Calculated properties

Mg2GeSe4 (space group Pnma) by rVV10 -> volume 24.8 Å3/atom
zinc-blende InP (space group F-43m), on the r2SCAN+rVV10 structure by AFQMC (remark: in a supercell of 8 atoms, carried to the infinite crystal by the RPA) -> volume 25.2 Å3/atom [measured: volume = 25.03 Å³/atom (diffraction)]
triclinic CuWO4 (space group P-1, no. 2) by PBE+U -> volume 12.0 Å3/atom [measured: volume = 11.10 Å³/atom (diffraction)]
cubic Cr (space group Im-3m, no. 229) by B3LYP -> volume 14.3 Å3/atom [measured: volume = 11.99 Å³/atom (diffraction)]
rhombohedral AlH3 (space group R-3c, no. 167) by PET-OMat (a learned potential that was trained on PBE), at its own relaxed structure and not DFT's -> volume 8.7 Å3/atom [measured: AlH3 (Pnnm): volume = 9.52 Å³/atom (293 K, diffraction)]
B2 ScAl (space group Pm-3m) by vdW-DF3-opt2 -> volume 18.9 Å3/atom
orthorhombic Ba3GeS5 (space group Pnma, no. 62) by PBE0 -> volume 27.9 Å3/atom [measured: volume = 27.49 Å³/atom (296 K, diffraction)]
cubic ScAu (space group Pm-3m, no. 221) by vdW-DF2 -> volume 21.2 Å3/atom [measured: volume = 19.14 Å³/atom (diffraction)]
monoclinic CrP4 (space group C2/c, no. 15) by r2SCANh -> volume 16.0 Å3/atom
YbVO4 (space group I41/amd) by r2SCAN0 -> volume 12.7 Å3/atom [measured: volume = 12.87 Å³/atom (diffraction)]
PbCl2-type BaBr2 by DFT-PBEsol -> volume 32.7 Å3/atom [measured: volume = 33.90 Å³/atom (diffraction)]
SmBiW2O9 (space group Pnma) by r2SCAN+rVV10 -> volume 14.0 Å3/atom [measured: volume = 14.09 Å³/atom (293 K, diffraction)]
trigonal Te (space group P3121, no. 152) by DFT-r2SCAN -> volume 35.5 Å3/atom [measured: volume = 33.99 Å³/atom (diffraction)]
A15 Nb3Au by HSE06+D3 -> volume 16.8 Å3/atom [measured: volume = 17.73 Å³/atom (diffraction)]
cubic HoPt3 (space group Pm-3m, no. 221) by revPBE+D3 -> volume 16.5 Å3/atom [measured: volume = 16.71 Å³/atom (diffraction)]
paraelectric SbSI by r2SCAN-L -> volume 31.9 Å3/atom [measured: volume = 29.73 Å³/atom (diffraction)]
orthorhombic CsErZnSe3 (space group Cmcm, no. 63) by HSE06+D3 -> volume 28.0 Å3/atom [measured: volume = 29.45 Å³/atom (153 K, diffraction)]
La5Si3 (space group I4/mcm) by optB88-vdW -> volume 27.8 Å3/atom [measured: volume = 28.05 Å³/atom (diffraction)]
monoclinic GeP by SCAN -> volume 22.5 Å3/atom [measured: volume = 20.75 Å³/atom (90 K, diffraction)]
tetragonal CoF2 (space group P42/mnm, no. 136) by RPBE -> volume 12.7 Å3/atom [measured: volume = 11.69 Å³/atom (diffraction)]
orthorhombic Cs2Sb (space group Pnma, no. 62) by PBE+D3 -> volume 47.5 Å3/atom [measured: volume = 46.27 Å³/atom (diffraction)]
orthorhombic LaInO3 (space group Pnma) by optB86b-vdW -> volume 14.1 Å3/atom [measured: volume = 13.97 Å³/atom (295 K, diffraction)]
1T-TiS2 (space group P-3m1) by revTPSS -> volume 19.7 Å3/atom [measured: volume = 19.14 Å³/atom (diffraction)]
orthorhombic SiSe2 by PBE+D3 -> volume 27.0 Å3/atom [measured: volume = 28.28 Å³/atom (diffraction)]